First-principles data

Crystal; Space group; Functional; Volume [Å³/atom]; expt.
Mn2MgB2; Cmmm; PBE; 10.0; -
tin monoxide; Pmn21, #31; PBE+D3(BJ); 18.5; SnO (P4/nmm): volume = 18.13 Å³/atom (296 K, diffraction)